Calculations on a 2D sheet of InSbTe₃ in #160 (2-layer slab) with LDA (remark: doubtful) yield a density of states within about 0.2 eV of the Fermi energy of 0.120 states/eV per atom.

With r2SCAN, we obtain for α-quartz SiO2 in P3121 a volume per atom of 12.6 Å³/atom. As measured, it has a volume of 12.58 Å³/atom (diffraction).

Calculations on the CSi (112̄0) surface in #166 (d_slab = 9.2 Å) with MEAM (force field) yield a surface energy of 3.39 J/m². As measured, CSi (phase not stated) has a mean surface energy of 2.8 J/m² (ceramic).

Calculations on Al₈Cu₂IrPt in #21 with PBE yield a density of states within about 0.4 eV of the Fermi energy of 0.396 states/eV per atom.

With LDA, we obtain for tetragonal SrHfO3 in I4/mcm a computed largest Eg near the Fermi energy of 3.979 eV and a computed electronic gap between occupied and empty levels of 3.979 eV. Measurements on SrHfO3 (cubic perovskite, Pm-3m) find a band gap of 6.1 eV.

With r2SCAN, we obtain for the AgCuSn (001) surface in #139 (d_slab = 18.9 Å) a vacuum work function of 4.44 eV.

Calculations on the ordered Hf₀.₅Zr₀.₅N (112̄0) surface in #187 (d_slab = 4.7 Å) with r2SCAN yield an average distance from each atom to its closest neighbor of 2.105 angstrom, a separation of the film's two opposite outermost atomic planes of 3.054 angstrom and a minimum atomic pair distance r_min of 2.042 angstrom.

Calculations on the Pb₃Se₂Sn₂Te₃ (010) surface in #44 (d_slab = 9.4 Å) with PET-OMat-S (machine-learned potential) yield a surface energy of 0.16 J/m².

Calculations on the ordered Si₀.₅Sn₀.₅ (0001) surface in #187 (H-terminated 14.1 Å slab) with r2SCAN+rVV10 yield a computed lowest direct band-gap energy E_dir of 0.434 eV.

With revPBE, we obtain for a neutral vacant selenium site (3-fold site) in a sheet of Sb₂Se₂Te (supercell of 35 atoms at an in-plane biaxial strain of +1.5%) (remark: doubtful) an ionization energy of 4.19 eV.

Calculations on ordered ZnTe₀.₂₅Se₀.₇₅ in #215 with PBE yield a volume per atom of 25.0 Å³/atom.

With rev-vdW-DF2, we obtain for As₃Li₄Mg₄P in #215 a hole eff. mass (directional harmonic avg.) of 0.302 m_0.

With PW91+SOC, we obtain for AuBi₃Cu₂ in #164 a density of states within about 0.4 eV of the Fermi energy of 0.441 states/eV per atom.

Calculations on the Al₃Lu (0001) surface in #194 (d_slab = 9.2 Å) with BLYP (remark: doubtful: it includes the strain energy of another functional's geometry) yield a surface energy of 0.81 J/m².

With PBE, we obtain for the Pb₃SeSnTe₃ (110) surface in #123 (d_slab = 16.1 Å) an ionization energy of 4.19 eV.

With PBE, we obtain for the (010) surface of BiSb3SeTe5 in Cm (8.5 Å film) a CBM depth below vacuum of 4.08 eV.